Computed values

When orthorhombic Ba2HgSbBi (Cmc2_1, #36) (biaxial ε∥ = -1.5%, (001) plane) is calculated with SevenNet-l3i5 (machine-learned potential), the energy relative to the unstrained structure is 2.038 meV atom⁻¹ and the average in-plane stress (tensile positive) is -0.539 GPa.

When C15 Ni2Sc (uniaxial [001] strain of +2%) is calculated with DFT (PBEsol), the volume is 13 Å³/atom. In experiments on unstrained Ni2Sc (Fd-3m), the volume is 13.84 Å³/atom (diffraction).